First-principles data

| Formula | Space group | Case | experimental value | Functional | Remark | Result |
|---|---|---|---|---|---|---|
| C52H32N6 | P-1 | at 1.5 GPa | C52H32N6 (P-1) at ambient pressure: volume 10.63 Å³/atom (295 K, diffraction) | rVV10 | doubtful: the cell isn't fully relaxed | volume 9.3 Å³ per atom |
| Ag5Au2 | I4/mmm | +1% biaxial strain in the (100) plane | - | HSE06 | doubtful: the k-mesh, or the interpolation on it, may be too coarse | density of states within about 0.2 eV of the Fermi level 0.193 states/eV per atom |
| Cd2NaCsP2 | P4mm, no. 99 | fixed CsNaMg2P2 cell | - | HSE06 | - | calculated band gap 0.88 eV |
| SrClI | C2/m | on the lattice of CaClI | - | r²SCAN+rVV10 | - | mean electron effective mass 0.61 electron masses |
| Sn3Cu2AuPd6 | Pmmm, no. 47 | ε_biax = -2.25% in the (010) plane, all other strains zero | - | r²SCAN+SOC | - | density of states within about 0.4 eV of the Fermi level 0.417 states/eV per atom |
| ordered Cd0.2Zn0.8O | I4/mmm, no. 139 | biaxially strained by -2% in the (001) plane | - | r2SCAN | - | volume 10.4 Å³ per atom |
| MgBeZn4Se6 | P3m1 | - | - | PBE0-1/3 | - | calculated smallest direct gap 3.985 eV |
| Na2BaGeSSe3 | P1, no. 1 | - | - | SevenNet-l3i5+D3(BJ) (machine-learned potential) | - | formation energy -1.19 eV per atom |
| LiKSO4 | I-4 | - | - | PBEsol | - | mean electron effective mass 0.62 electron masses |
| C16H4Br4N4 | P-1 | +2.4% biaxial strain in the (100) plane | - | r²SCAN+D3(BJ) | doubtful | hole mass (harmonic mean over directions) 1.470 m_e |
| ordered In0.25Al0.75S | P63mc, no. 186 | biaxially strained by +3% in the (0001) plane | - | PET-MAD-S 1.6+D3(BJ) (machine-learned potential) | - | volume 23.6 Å³ per atom |
| LiFeBr2I2 | C2 | - | - | HSE06 | - | largest spin moment on one atom 3.962 μB |
| AgCdPS4 | I-4 | on the lattice of NaCdPS4 | - | WC | - | mean electron effective mass 0.24 electron masses |
| Pt3Se4Te2 | Cm, no. 8 | at 1.5 gigapascals | - | HSE06+D3(BJ) | - | calculated band gap 0.00 eV |
| Ga2Co3Ni3 | Pmmm, no. 47 | biaxially strained by +3.6% in the (001) plane | - | HSE06 | doubtful: it relaxed to a cell whose proportions differ from the given one's by over 8% | calculated band gap 0.00 eV |
| PbLa2Nb2O9 | I4/mmm | - | - | PBE0 | - | calculated band gap 3.41 eV |
| PtCe | Cmcm, no. 63 | +1.2% strain applied along the [100] axis | unstrained PtCe (Cmcm): volume 23.78 Å³/atom (diffraction) | PBEsol | - | volume 22.5 Å³ per atom |
| LaLiCdAs2 | P3m1 | - | - | r2SCAN | - | elastic constant C33 108.0 GPa; elastic constant C44 38.18 GPa; Poisson's ratio (Hill average) 0.237; longitudinal speed of sound in a polycrystal 4.445 km/s; transverse speed of sound in a polycrystal 2.609 km/s; elastic Debye temperature 298.3 K |
| monoclinic CaGe2O5 | - | - | CaGe2O5 (P1): volume 11.28 Å³/atom (diffraction) | PBEsol | - | volume 11.4 Å³ per atom |
| AuGdOSe | P4/nmm, no. 129 | - | - | r2SCAN | - | lowest optical phonon at the zone centre (negative if imaginary) -76.74 cm⁻¹ |
| Mg5Hg2Se7 | R3m | on the lattice of Cd5Hg2Se7 | - | r2SCAN | - | calculated band gap 0.84 eV |
| Pd3TeSSe4 | P3m1, no. 156 | - | - | LDA | - | formation energy -0.35 eV per atom |
| CuAu-type IrNb | - | +1% strain applied along the [001] axis | - | LDA | doubtful | energy relative to the unstrained cell 1.718 meV/atom |
| LaGe3 | P63/mmc, no. 194 | - | - | PET-OMat-S (machine-learned potential) | - | elastic constant C44 17.71 GPa; Poisson's ratio (Hill average) 0.288; longitudinal speed of sound in a polycrystal 3.745 km/s; transverse speed of sound in a polycrystal 2.044 km/s; elastic Debye temperature 240.9 K |